Computed values

1. Sm2Te2S in Ibam: DFT-PBE density 6.25 g/cm³, energy above competing phases 53 meV/atom, states at Fermi level 0.02 per eV per atom
2. pyrochroite manganese hydroxide: r2SCAN+rVV10 formation energy -1.4 eV per atom [measured: formation enthalpy = -695.4 kJ/mol, or -1.441 eV/atom (298 K, precipitate)]
3. Cu₅I₁₃Ti₂ in P1: r2SCAN+rVV10 formation energy -0.5 eV per atom
4. BaCaO₄Si in P3: DFT (r2SCAN) volume 15 Å³ per atom [measured: BaCaO4Si (P63mc): volume = 13.17 Å³/atom (diffraction)]
5. SbSiV in P4/nmm: DFT-PBE volume 17 Å³ per atom
6. CsK₂P in Fm-3m: hybrid DFT (HSE06) calculated least direct gap 2.10 eV
7. AgBi₃S₂Te₃ in R3m: DFT-PBE net magnetic moment 0.0 μB per atom
8. CaCoO₃ in Fdd2: DFT (r2SCAN) calculated band gap 0.4 eV
9. BiHfNi in Pmma: DFT (r2SCAN) net magnetic moment 0.0 μB per atom
10. antimony sulfide in Pnn2: r2SCAN+rVV10 formation energy -0.3 eV per atom [measured: Sb2S3 (amorphous): formation enthalpy = -147.3 kJ/mol (298 K, orange)]
11. GeSeSn₄Te₄ in R3m: r2SCAN+rVV10 density 6.29 g/cm³, energy above competing phases 28 meV/atom, cohesive energy 3.32 eV/atom
12. Sr2YNbO6 in P21/c: DFT-PBE formation energy -3.1 eV per atom